DFT results

As measured, OZn (hexagonal, P63mc) has a formation enthalpy of -350.5 kJ/mol (298 K). With PBE+D2, we obtain for OZn in P6₃/mmc, #194 (remark: doubtful: it includes the strain energy of another functional's geometry) a ΔE_f of -1.21 eV/atom.

With PBEsol, we obtain for TaNbC2 in R-3m an average volume per atom of 11.0 Å3/atom.

Calculations on C₇GeSi₈ in Pm, #6 (+0.75% uniaxial strain along [001]) with PET-OMat-S (machine-learned potential) yield an average volume per atom of 11.6 Å3/atom.

Calculations on Al2AsSb in R3m (at 2 GPa) with PBEsol yield an elastic stiffness coefficient c33 of 129.8 GPa and an elastic stiffness coefficient c44 of 28.87 GPa.

In the lab, GaP (F-43m) shows a Knoop hardness of 9.5 GPa, a longitudinal speed of sound of 6.32 km/s (298 K), a transverse speed of sound of 3.75 km/s and a Debye temperature of 445 K (cubic, 300 K). Calculations on zinc-blende GaP in F4̄3m, #216 with GFN1-xTB (tight binding) yield an empirical-model Hv of 5.999 GPa, a longitudinal sound speed in the polycrystalline material of 5.720 km/s, a transverse elastic wave velocity in the polycrystal of 3.272 km/s and a Debye temperature Θ_D from the average sound velocity of 383.2 K.

With PBE, we obtain for MgAl in P4/mmm an electronic density of states near the Fermi level (within about 0.4 eV) of 0.409 states/eV per atom.

Calculations on As₂O₇Zn₂ in C2/m, #12 (on the lattice of Zn2V2O7) with PBE yield a hole effective mass (harmonic mean over directions) of 1.399 m₀.

As measured, CW (P-6m2) has a volume of 10.38 Å³/atom (diffraction). Calculations on CW in P6₃mc, #186 with PBE yield an average volume per atom of 12.7 Å3/atom.

Calculations on HfZr2TiS8 in P-42m with PBEsol+U yield a calculated band gap of 0.67 eV.

With PBE, we obtain for ZrTaNbN3 in C2 a lattice parameter along the a axis of 5.463 Å, a cell length b of 9.561 Å, a length of lattice vector c of 3.152 Å, a density ρ of 10.04 g cm⁻³ and an average nearest-neighbour interatomic distance of 2.213 Å.

Calculations on AlAs₆GaIn₄ in P3m1, #156 (+0.8% biaxial strain in the (0001) plane) with PET-OMAD-S (machine-learned potential) yield a total energy per atom referenced to zero strain of 1.236 meV per atom and a mean in-plane stress (negative in compression) of 0.913 GPa.

Calculations on Ge₂O₆SnZr in R3m, #160 (at 3 GPa) with LDA yield an average volume per atom of 13.2 Å3/atom.

Calculations on In₄N₃P in P3m1, #156 with GFN1-xTB (tight binding) yield an average volume per atom of 19.6 Å3/atom.

Calculations on HfSSe₃V in P3m1, #156 (-0.5% uniaxial strain along [1-100]) with PBE+D3(BJ) yield an average lateral strain of 0.107 %.

Calculations on CaO₆SrTi₂ in I4̄2m, #121 (-2.4% biaxial strain in the (001) plane) with rigid-ion Morse (force field) yield a total energy per atom referenced to zero strain of 11.36 meV per atom and a mean in-plane stress (negative in compression) of -6.650 GPa.

With PBE+D3(BJ), we obtain for a sheet of Al2TeSe (remark: doubtful) an E_vac − E_CBM of 3.61 eV.

Calculations on NiCu2Zn in P4/mmm with PBEsol (remark: doubtful) yield an average v_F of 6.341 10⁵ m/s.

With r2SCAN, we obtain for CuGaO₄Si in I2₁2₁2₁, #24 (at 3 GPa) an average volume per atom of 11.1 Å3/atom.

Calculations on O₄SiSn in Pmn2₁, #31 (+1% biaxial strain in the (001) plane, other dimensions held) with PBE+D3 yield an electron band mass of 0.26 m₀.

With BLYP, we obtain for NbO₅Ta in Pmm2, #25 (+1% uniaxial strain along [001], other dimensions held) a calculated band gap of 1.39 eV.

With PBE, we obtain for AsNb₃P₂ in Imm2, #44 (+1% uniaxial strain along [100]) a total energy per atom referenced to zero strain of 1.117 meV per atom and a uniaxial stress σ (positive in tension) of 2.245 GPa.

Calculations on MgCdTe2 in I-42d with revPBE+D3(BJ) yield a calculated band gap of 1.83 eV.

Calculations on Na₂O in Pn3̄m, #224 with r2SCAN (remark: without LO-TO splitting) yield a top zone-centre optical mode of 441 cm-1.

Calculations on Ba3HfTi2O9 in P4mm with PBEsol yield a ΔE_f of -3.24 eV/atom.